Computed values

## half-Heusler titanium nickel tin (F-43m)
r2SCAN+rVV10 results
elastic constant C33: 254 GPa
elastic constant C44: 74.4 GPa
elastic constant C66: 74.4 GPa

## γ-silver tungstate (Fd-3m)
r2SCAN+rVV10 results
formation energy: -1.4 eV per atom
expt.: Ag2WO4 (phase not stated): formation enthalpy = -221.2 kcal/mol (298 K)

## orthorhombic Ba2YGaTe5 (Cmc21), structure relaxed with r2SCAN+rVV10
HSE06 with spin-orbit coupling results
calculated least direct gap: 0.82 eV
expt.: band gap = 1.08 eV (powder, diffuse reflectance)

## cubic dysprosium oxide
BEEF-vdW results
remark: 4f levels left out
calculated band gap: 4.0 eV
expt.: band gap = 4.9 eV (optical edge)

## AlB2-type erbium disilicide
AM05 results
volume: 18 Å³ per atom

## B2 LuPd
r2SCAN+D4 results
lattice constant a: 3.408 Å
expt.: a = 3.422 Å (diffraction)

## orthorhombic BaFe2Se3 (Pnma)
DFT (LDA) results
spin moment of Fe: 1.08 μB
expt.: ordered moment = 2.8 μB (orthorhombic Pnma, powder, for Fe, neutron scattering)

## c-boron phosphide
DFT-PBE results
bulk modulus: 162 GPa
expt.: bulk modulus = 172 GPa

## CrOCl (Pmmn)
BEEF-vdW results
volume: 17 Å³ per atom

## NaCl-type potassium iodide
LAK results
elastic constant C33: 36.5 GPa
elastic constant C44: 4.0 GPa
elastic constant C66: 4.0 GPa
expt.: C44 = 3.69 GPa (rocksalt)

## cubic Li2ZnGe (F-43m), using the r²SCAN-relaxed structure
G0W0 and the Wannier-Mott model, for the lowest exciton, which may be dark or indirect results
remark: estimated for the indirect exciton, with the direct one at 1.49 eV, and with the binding by the Wannier–Mott model
calculated optical gap: 0.43 eV

## colquiriite-type LiSAF
MS2 results
volume: 13 Å³ per atom

## rocksalt lithium iodide
r2SCAN+rVV10 results
electronic permittivity: 3.87
expt.: electronic permittivity = 3.8 (tabulated)

## RhGe (Pnma)
optB88-vdW results
formation energy: -0.5 eV per atom
expt.: formation enthalpy = -110 kJ/mol, or -0.59 eV per atom (by direct synthesis calorimetry)

## FeSi-type cobalt monosilicide
r2SCAN+D4 results
elastic constant C33: 432 GPa
elastic constant C44: 138 GPa
elastic constant C66: 138 GPa
expt.: C44 = 118.5 GPa (single crystal, 6.5 K, sound velocities)

## TlInP2Se6 (P-1)
RPBE results
remark: it relaxed far from the starting structure
lattice constant a: 6.751 Å
lattice constant b: 9.158 Å
lattice constant c: 13.326 Å
cell angle α: 108.96 degrees
cell angle β: 97.75 degrees
cell angle γ: 99.32 degrees

## ottemannite Sn2S3 (Pnma)
PET-OMat (a learned potential that was trained on PBE), at its own relaxed structure and not DFT's results
formation energy: -0.4 eV per atom
expt.: formation enthalpy = -63 kcal/mol (298 K)

## spinel Er2CdS4
PBE0 results
lattice constant a: 11.155 Å
expt.: a = 11.135 Å (spinel)

## cubic Eu (europium) (Im-3m)
RPBE results
isotropic shear modulus: 7.95 GPa
isotropic Young's modulus: 19.6 GPa
isotropic Poisson's ratio: 0.231
elastic constant C11: 26.3 GPa
elastic constant C12: 1.5 GPa
elastic constant C13: 8.9 GPa
expt.: Eu (bcc, Im-3m): shear modulus = 7.9 GPa (300 K), Young's modulus = 18.2 GPa, Poisson's ratio = 0.152

## beta-potassium chromate
AM05 results
lattice constant a: 7.699 Å
lattice constant b: 5.967 Å
lattice constant c: 10.520 Å
expt.: a = 7.663, b = 5.922, c = 10.388 Å (diffraction, on the paper's own axes)

## tetragonal BeI2 (beryllium iodide) (I41/acd)
DFT-HSE06 results
remark: it relaxed far from the starting structure
lattice constant a: 13.085 Å
lattice constant c: 21.118 Å
expt.: a = 12.19, c = 21.325 Å (diffraction)

## kagome metal CsTi3Bi5
revTPSS results
volume: 30 Å³ per atom

## cubic Mn5Si3O12 (Ia-3d)
DFT (LDA) results
volume: 10 Å³ per atom
expt.: volume = 10.40 Å³/atom (diffraction)

## KInSe2 (C2/c)
HSEsol results
volume: 31 Å³ per atom
expt.: volume = 31.17 Å³/atom (diffraction)